DFT results

According to r²SCAN, MgRh2Sn in Fm-3m, #225 has a calculated band gap of 0.00 eV.
According to RPBE, a (201)-oriented Sc2Cu2In surface in P4/mbm, #127 has an adsorption energy of C by RPBE of 2.04 eV.
According to r²SCAN, the (100) surface of AgCuO2 in C2/m has a surface energy of 0.28 J/m2.
At the r²SCAN level, a (110)-oriented HfNF surface in Fdd2, #43 shows a surface energy of 1.28 J/m2.
At the PBE level, CsLiZr2S4 in R-3m shows a volume of 21.4 Å³/atom.
According to learned potential, on a structure that it relaxed and DFT didn't, a (110)-oriented full-Heusler Co2FeGe surface has an adsorption energy of H by a learned potential, which relaxed the structure of -0.70 eV, an adsorption energy of N by a learned potential, which relaxed the structure of -0.36 eV and an adsorption energy of H less that of N by a learned potential, which relaxed the structure of -0.35 eV.
At the PBEsol ΔSCF, scaled to measurement level, KYSiS4 in P2_1, #4 shows an energy of Ce³⁺'s lowest 4f-5d absorption of 2.93 eV and an energy of Ce³⁺'s 5d-4f emission of 2.59 eV.
According to the learned potential PET-MAD (on structures that it relaxed and DFT didn't), Mg3(BO3)2 (magnesium orthoborate) in Pnnm, #58 (ion: Mg, by: vacancy) has a migration barrier for Mg by vacancies, by a learned potential of 1.45 eV and a migration barrier for Mg by vacancies in all three directions, by a learned potential of 1.64 eV.
In experiments on CaCN2 (R-3m), the density is 2.3 g/cm³ (given as specific gravity). At the r²SCAN level, CaCN2 (calcium cyanamide) in Pnma, #62 shows a density of 2.37 g/cm³, an energy above competing phases of 9 meV/atom and a cohesive energy of 5.83 eV/atom.
Experiment gives CrSi2 (C40, P6222) a density of 4910 kg/m³, or 4.91 g/cm³. According to PBE, CrSi2 (chromium disilicide) in I4/mmm, #139 has a density of 5.02 g/cm³, a cohesive energy of 4.78 eV/atom and a states at Fermi level of 0.09 per eV per atom.
At the VASP (PBEsol with hybrid band edges) level, GaSb:Zn (N_Zn = 10^17.9 cm⁻³, T_growth = 700 °C, anion share = 0.5) (remark: in holes, at the solubility limit) shows a log10 of the doping limit per cm³ of 20.33.
At the r²SCAN+rVV10 level, a (10-12)-oriented BiCuTe2 surface in P3m1, #156 shows a surface energy of 0.38 J/m2.
According to r²SCAN, Li6CaB8O16 in P2 has a density of 2.95 g/cm³ and a cohesive energy of 6.03 eV/atom.
According to DD-r²SCANH with spin-orbit coupling, TlBiO2 in P2/c, #13 has an excess of the least direct gap over the band gap by DD-r2SCANH of 0.06 eV.
According to r²SCAN, YNi4Cu in P63/mmc has a magnetic moment of 0.17 μB/atom.
At the the study of doping limits (r²SCAN+rVV10, against HSE06's band edges) level, KLaTe2 in R-3m shows a p-type doping limit above the valence-band top of 0.29 eV and a n-type doping limit below the conduction-band bottom of -0.40 eV.
According to r²SCANh, KPbBiF6 in Cmcm, #63 has a magnetic moment of 0.00 μB/atom.
At the r²SCAN+rVV10 level, BaSeS in C2/m, #12 shows a volume of 29.7 Å³/atom.
According to HSE06, Cs2LiScBr6 in Fm-3m, #225 has a calculated band gap of 4.38 eV.
At the PBE level, a (201)-oriented Rb3Cu8S6 surface in C2/m, #12 shows a surface energy of 0.23 J/m2.
At the learned potential, on a structure that it relaxed and DFT didn't level, a (210)-oriented CoNiGa2 surface in Fm-3m, #225 shows an adsorption energy of H by a learned potential, which relaxed the structure of -0.44 eV, an adsorption energy of CH3 by a learned potential, which relaxed the structure of 0.40 eV and an adsorption energy of H less that of CH3 by a learned potential, which relaxed the structure of -0.83 eV.
According to Quantum ESPRESSO (PBE, equivalent core), the Si–NH–Si(O) dimer with HS– (left) and –PH2 (right) terminal groups has a Si 2p shift of the left atom of 1.17 eV and a Si 2p shift of the right atom of 1.43 eV.
At the PBE level, HgInAsSe in R3m, #160 shows a formation energy of -0.25 eV/atom.
At the r²SCAN level, K2Na4Hg2O5 in I4/mmm, #139 shows a density of 4.33 g/cm³, an energy above competing phases of 19 meV/atom and a cohesive energy of 2.84 eV/atom.